DFT results

Task: estimate the HSE result for baddeleyite-type NbNO in P21/c.
Answer: calculated band gap 2.81 eV
As measured, NbNO (P21/c) has an optical gap of 2.1 eV (at an unstated temperature, on a film).

Task: estimate the rev-vdW-DF2 result for Na2MgSnBr6 in R3 (remark: doubtful: it includes the strain energy of another functional's geometry).
Answer: energy of formation -1.52 eV/atom

Q: What does r²SCAN give for MoPt4 in I4/m?
A: The lowest optical phonon at the zone centre (negative if imaginary) is 112.8 cm⁻¹.

Task: estimate the GGA-PBEsol result for LaAgIn2 in R3m.
Answer: lowest optical phonon at the zone centre (negative if imaginary) 82.02 cm⁻¹

Task: estimate the SCAN+rVV10 result for TeBr3 in Cm (at 2 GPa).
Answer: calculated band gap 2.26 eV

Q: What does HSE give for orthorhombic LaTaO4?
A: The calculated band gap is 5.05 eV.

Task: estimate the r²SCAN result for CdCu2O3 in Pmmn (remark: doubtful: two programs disagree under PBEsol).
Answer: lattice constant c 3.585 Å

Task: estimate the LDA result for Na2MnSnSe4 in I-4.
Answer: calculated band gap 0.58 eV